Calculated properties

formula, symmetry, method, result, experiment
Nb, #229, optB88-vdW, mean atomic volume 18.3 A^3/atom, volume 18.07 Å³/atom (diffraction)
ZnPb3O4, I4mm, r2SCAN+rVV10, lowest zone-center optical phonon frequency (negative if imaginary) 66.56 cm^-1, -